DFT results

crystal & symmetry & case & expt. & method & remark & result \\
\hline
WSeTe & #186 & atomically thin sheet, 2 layers & - & GGA-PBE & doubtful & ionization energy 5.28 eV \\
CrB-type CaSi & Cmcm & - & formation enthalpy -99.21 kJ/mol (powder, 298 K, Knudsen effusion mass spectrometry and microbalance) & PW91 & doubtful: it includes the strain energy of another functional's geometry & heat of formation -0.56 eV per atom \\
Mg$_2$ZnCd$_3$O$_6$ & #8 & - & - & HSE & - & calculated widest gap in the density of states around E$_F$ 1.830 eV; calculated gap between the highest occupied and lowest unoccupied levels 1.830 eV \\
cubic lanthanum trihydride (110) surface & - & 5.9 Å film & bulk LaH3 (Fm-3m): optical gap 1.87 eV & GGA-PBE & - & calculated minimum direct band gap 1.063 eV \\